First-principles data

PBEsol gives Magnéli phase V9O17 (+0.75% biaxial strain in the (001) plane) an average DOS within approximately ±0.4 eV of the Fermi level of 0.544 states/eV per atom, a near-EF spin polarization of 72.81 % and a maximum spin magnetic moment on a single atom of 1.063 μ_B.

PBEsol predicts that Mn4Pd8MgGaBi2 in C2/m, no. 12 has an average DOS within approximately ±0.4 eV of the Fermi level of 0.448 states/eV per atom, a near-EF spin polarization of -17.88 %, a polycrystalline shear modulus in the Voigt-Reuss-Hill approximation of 22.89 GPa, a VRH Young's modulus of 64.79 GPa, a maximum spin magnetic moment on a single atom of 3.975 μ_B and a ν_VRH of 0.415.

r2SCAN predicts that ordered Hf0.5Zr0.5N in C2/m, no. 12 (-0.5% biaxial strain in the (001) plane) has an average DOS within approximately ±0.4 eV of the Fermi level of 0.301 states/eV per atom, an elastic strain energy of 1.037 meV/atom and a mean in-plane stress (negative in compression) of -2.601 GPa.

optB88-vdW gives SnZr3Se6Te2 in P3m1 (at 4.5 GPa) an average DOS within approximately ±0.4 eV of the Fermi level of 0.258 states/eV per atom.

PBEsol gives Pd4NiAgIn6 in I4/mmm an average DOS within approximately ±0.4 eV of the Fermi level of 0.318 states/eV per atom, a polycrystalline shear modulus in the Voigt-Reuss-Hill approximation of 29.03 GPa, a VRH Young's modulus of 80.76 GPa, a c11 of 178.6 GPa, a c12 of 76.91 GPa and a c13 of 114.6 GPa.

PBEsol predicts that ZrTaGaC in P-3m1, no. 164 (P-3m1 order with 17% unlike pairs) has an average DOS within approximately ±0.4 eV of the Fermi level of 0.334 states/eV per atom.

rev-vdW-DF2 gives InBNSb in P3m1, no. 156 an average DOS within approximately ±0.4 eV of the Fermi level of 0.172 states/eV per atom.

r2SCAN predicts that MnNi2 in C2/m, no. 12 has an average DOS within approximately ±0.4 eV of the Fermi level of 1.004 states/eV per atom and a maximum spin magnetic moment on a single atom of 3.628 μ_B.

HSE06 predicts that InNi8CuSn2 in P3m1, no. 156 has an average DOS within approximately ±0.4 eV of the Fermi level of 0.447 states/eV per atom.

MS-B86bl gives Fe2AlB2 MAB phase (spins parallel) an average DOS within approximately ±0.4 eV of the Fermi level of 0.252 states/eV per atom, a near-EF spin polarization of 9.86 % and a maximum spin magnetic moment on a single atom of 1.492 μ_B. Experiment gives Fe2AlB2 (orthorhombic Fe2AlB2 type, Cmmm) an ordered moment of 1 μB (powder, for Fe, magnetometry).

r2SCAN predicts that Fe5CoPd6 in Immm has an average DOS within approximately ±0.4 eV of the Fermi level of 0.608 states/eV per atom, a near-EF spin polarization of -58.57 % and a maximum spin magnetic moment on a single atom of 3.355 μ_B.

PBEsol gives Fe5CoGa2 in Pbam, no. 55 (-1.5% uniaxial strain along [100], other dimensions held) an average DOS within approximately ±0.4 eV of the Fermi level of 0.764 states/eV per atom, a near-EF spin polarization of -47.40 %, a maximum spin magnetic moment on a single atom of 2.388 μ_B, an elastic strain energy of 3.140 meV/atom and a uniaxial tensile stress (negative in compression) of -5.378 GPa.